DFT (PBEsol) predicts that Cd5SeTe4 [I-4m2] has an elastic Debye temperature of 163.8 K. SevenNet-0 (machine-learned potential) gives PbSiTeO6 [P312] a formation energy of -1.66 eV/atom. r2SCAN+rVV10 gives the Sr-Mg-Cu-Zn compound SrMgCu2Zn2 [P-3m1] a calculated band gap of 0.00 eV. r2SCAN meta-GGA predicts that LaRuBiO6 (lanthanum ruthenium bismuth oxide) [P312] has a volume of 14.7 Å³/atom. N12 gives CaIrMnSi2 (calcium iridium manganese silicide) [I-4m2] a volume of 15.7 Å³/atom. PET-OMAD-S (machine-learned potential) gives Ti3NbN4 [Pm-3m] a volume of 9.6 Å³/atom. DFT (PBEsol) predicts that hexagonal CdS has a volume of 24.7 Å³/atom. Experimentally, it has a volume of 25.12 Å³/atom (diffraction). GFN1-xTB (tight binding) predicts that InGa6P7 (indium gallium phosphide) [Imm2] (+2.4% biaxial (001) strain at constant perpendicular cell length) has an energy relative to the unstrained cell of 12.24 meV/atom and a mean in-plane stress, positive in tension of 3.393 GPa. DFT (PBEsol) gives Sr2MnZnO2S2 [Cm] a magnetic moment of 0.00 μB/atom. HSE06 hybrid DFT gives ordered In0.25Ga0.75P0.75As0.25 [R3m] (biaxially strained by -1.5% in the (0001) plane) a lowest optical phonon at the zone centre (negative if imaginary) of 46.99 cm⁻¹. SevenNet-l3i5+D3(BJ) (machine-learned potential) gives Sr4CdS5 [I4/mmm] a shear modulus (Hill average) of 29.25 GPa, a Young's modulus (Hill average) of 74.58 GPa, an elastic constant C11 of 91.97 GPa, an elastic constant C12 of 46.73 GPa, an elastic constant C13 of 25.55 GPa and an elastic constant C33 of 117.2 GPa. DFT (PBEsol) predicts that the Nb-V-Rh compound Nb2VRh [Ama2] has a density of states within about 0.2 eV of the Fermi level of 0.839 states/eV per atom. PET-MAD-S 1.6 (machine-learned potential) predicts that GeO2 [C2/m] has a volume of 9.8 Å³/atom. Experiment gives GeO2 (P42/mnm) a volume of 9.23 Å³/atom (diffraction). GFN1-xTB (tight binding) predicts that CuPt-ordered GaAlAs2 [R3m] (at 0.5 GPa) has a volume of 22.6 Å³/atom. SCAN gives ordered Ga0.25Al0.75N [Cm] a calculated band gap of 4.06 eV. Experimentally, Ga0.25Al0.75N (alloy, P63mc) has a band gap of 5.2 eV (film, doped, 295 K, photoluminescence). r2SCAN meta-GGA predicts that MgZn2O3 (magnesium zinc oxide) [I-4m2] (biaxially strained by -2.25% in the (110) plane) has a volume of 11.7 Å³/atom.